DFT results

| formula | space group | case | theory | remark | result | measured |
|---|---|---|---|---|---|---|
| zirconium phosphide (Zr7P4) | P-1, triclinic | sulfur-on-phosphorus substitution (SP) (site 4 of 4), 1 in every 16 substituted | r²SCAN | - | lattice constant a 3.621 Å; unit-cell edge length b 8.126 Å; c lattice constant 14.81 Å; doped-site bond distance d_avg, averaged over the 8 nearest neighbours 2.749 Å; per-atom volume change ΔV/V0 -0.184 % | - |
| thortveitite-type In2Ge2O7 | C2/m | Cd substituting for Ge, 1 in 6 | r²SCAN+rVV10 | - | M_tot per cell 2 μ_B; max. atomic spin moment ms 0.612 μ_B | - |
| Zn2CdIn3P3Se3 | Cm | - | GGA-PBEsol | - | me* 0.06 m_e | - |
| CePd2In | P63/mmc | (10-10) surface, 8.0 Å film | HSE12s | doubtful: it includes the strain energy of another functional's geometry | surface energy per unit area 0.23 J/m^2 | - |
| α-NiMoO4 | - | iridium-on-molybdenum substitution (IrMo) (site 2 of 2), 1 in every 4 substituted | LDA+U | doubtful: the moment doesn't fit the electron count, so bands are partly filled on this k-mesh | M_tot per cell 7.662 μ_B; max. atomic spin moment ms 1.666 μ_B | - |
| silver indium selenide (AgInSe2) | R-3m, rhombohedral | zinc-on-indium substitution (ZnIn), 1 in every 7 substituted | r²SCAN | - | substitution energy E_sub 0.86 eV | - |
| lithium magnesium cobalt oxide (Li9Mg2CoO3) | P-3m1, trigonal | - | r²SCAN-L | doubtful: it includes the strain energy of another functional's geometry | formation enthalpy -0.78 eV/atom | - |
| CrAsS4 | C2/m, monoclinic | - | r²SCAN+rVV10 | - | cell volume per atom 21.0 Å^3/atom | - |
| TaNb6C3N4 | Cm | Cl substituting for N (site 4 of 4), 1 in 12 | GGA-PBEsol | - | D(E) averaged from about 0.4 eV below to about 0.4 eV above EF 0.425 states/eV per atom | - |
| Ca2NF | Fd-3m | - | N12 | - | me* 0.46 m_e | - |
| magnesium lanthanum copper silicide (MgLa2Cu4Si3) | P-4m2, tetragonal | mercury-on-magnesium substitution (HgMg), 1 in every 4 substituted | GGA-PBEsol | - | D(E) averaged from about 0.4 eV below to about 0.4 eV above EF 0.438 states/eV per atom | - |
| cesium selenide (Cs2Se) | Fdd2, orthorhombic | (010) facet, film 14.4 angstroms in thickness | HSE | - | ionisation energy 3.01 eV | - |
| Cr4Al13Si4 | I-4m2 | Sn substituting for Si, 1 in 8 | MACE-MPA-0 (machine-learned potential) | - | substitution energy E_sub 1.25 eV | - |
| copper rhodium oxide (CuRh2O4) | I4_1/amd, tetragonal | - | r²SCAN | - | lattice constant a 6.016 Å; c lattice constant 8.503 Å | a = 6.173, c = 7.897 Å (tetragonally distorted spinel, 300 K, powder X-ray diffraction) |
| NbSeI | F-43m, cubic | (110) facet, film 9.4 angstroms in thickness | r²SCAN+SOC | doubtful: the gap is so narrow that the bands may be crossed or inverted | theoretical Eg (direct) 0.034 eV | - |
| scandium indium chromium oxide (ScIn2CrO6) | R3, rhombohedral | - | AK13 | doubtful | direction-averaged hole mass mh (harmonic mean) 3.745 m_e | - |
| ZrMnGe2 | P4/nmm | - | HSE | doubtful: it includes the strain energy of another functional's geometry | formation enthalpy -0.47 eV/atom | - |
| CaAu2GaAl | P4/nmm | (100) surface, 6.5 Å film | GGA-PBEsol | - | work function 3.94 eV | - |
| Pb6S5Te | C2/m, monoclinic | neutral sulfur-site vacancy (VS) (site 2 of 3), cell size N_atoms = 36 | HISS | - | theoretical largest energy gap near the Fermi level 0.688 eV; theoretical energy of the lowest unoccupied state relative to the highest occupied state 0.688 eV | - |
| NbW3 | Fm-3m | neutral W vacancy (next to 4 Nb and 4 W), 32-atom cell | MS1 | - | D(E) averaged from about 0.4 eV below to about 0.4 eV above EF 0.536 states/eV per atom | - |
| Hf-Sc-Ru-In compound Hf2ScRu4In | P2/m, monoclinic | - | GGA-PBEsol | - | aggregate compressional wave velocity VP 5.130 km s⁻¹; transverse sound velocity vt of the polycrystalline aggregate 2.731 km s⁻¹; elastic Debye temperature θD 358.9 K | - |
| Sc-Au compound Sc3Au4 | I4/mmm, tetragonal | - | HSE | - | cell volume per atom 19.5 Å^3/atom | - |
| Ni-Au compound NiAu4 | I4/m, tetragonal | (110) facet, film 13.4 angstroms in thickness | LDA | - | D(E) averaged from about 0.2 eV below to about 0.2 eV above EF 0.549 states/eV per atom | - |
| Co2ZrSi2 | I4/mmm | As substituting for Si, 1 in 10 | OFR2 | doubtful: it includes the strain energy of another functional's geometry | substitution energy E_sub 0.53 eV | - |